C2H4Li2N2O6S (P21/c): theory against experiment

Volume. Calculations give 9.36 Å³/atom with r²SCAN+rVV10. Experiment gives 9.63 Å³/atom (110 K, diffraction).